Calculated properties

Compound; Symmetry; Case; Functional; Calculated band gap [eV]; measured
cubic hafnium oxysulfide; #198; -; PBEsol; 2.74; -
hexagonal NbTaN2; #187; biaxial ε_∥ = +2%, (0001) plane; revPBE; 0.00; -
Pt3SSe5; R3; +3% biaxial strain in the (0001) plane, other dimensions held; PBE+D3(BJ); 0.00; -
HfTiO4; Pc; -2.4% biaxial strain in the (001) plane, other dimensions held; HSE06; 4.76; HfTiO4 (orthorhombic, Pbcn): optical gap = 3.42 eV (film, annealed, indirect allowed transition, XPS Hf:Ti 0.38:0.62, optical absorption)
MgZnSc4O8; F-43m; +2.4% uniaxial strain along [001], other dimensions held; PBE0; 6.02; -
TaHf2S2Se4; -; isolated sheet, +0.75% in-plane biaxial strain; PBEsol; 0.00; -
α-silver aluminate; -; -; HSE06; 2.75; band gap = 3.2 eV (3-layer polytype, powder, diffuse reflectance)
K2NiF4-type HfSr2O4; -; -; PBE; 3.76; -
trigonal AlGaAs2; #156; -; PBE; 0.76; -
trigonal Al2InP3; #156; constrained to the InAl2As3 lattice; HSE06; 1.80; -
wurtzite AlP; P63mc; -; HSE03; 2.50; AlP (F-43m): band gap = 2.5 eV (300 K)
rhombohedral cadmium metastannate; -; +2.4% strain applied along the [0001] axis; GLLB-SC; 2.93; unstrained CdSnO3 (ilmenite, R-3): band gap = 3.07 eV
monoclinic GeSi3O8; #12; -1% strain applied along the [001] axis; HSE06; 5.86; -
orthorhombic Al7CoTi4; #44; biaxial ε_∥ = -4.5%, (001) plane; PBEsol; 0.00; -
wurtzite gallium phosphide; -; -; HSE06@PBE; 2.16; GaP (P63mc): band gap = 2.19 eV (nanostructure, film, 10 K, photoluminescence excitation)
trigonal ZnPbSSe; #156; -; GW (G₀W₀@PBE); 1.41; -